Computed values

Task: estimate the BLYP result for Sr4Bi3 (I-43d) (remark: doubtful).
Answer: density of states within about 0.4 eV of the Fermi energy 0.579 states/eV per atom

Q: What does HSE06@PBE give for chalcopyrite cadmium germanium phosphide (I-42d)?
A: The computed VBM–CBM gap is 1.61 eV.
Experimentally, it has a band gap of 1.8 eV.

Q: What does PBE+D3 give for the B1 magnesium telluride (001) surface (slab thickness = 14.9 Å)?
A: The computed smallest valence-to-conduction band gap at the same k-point is 0.893 eV.
In the lab, bulk MgTe (F-43m) shows a band gap of 3.6 eV.

Q: What does PBEsol give for a two-dimensional crystal of indium monoselenide?
A: The IP is 6.02 eV.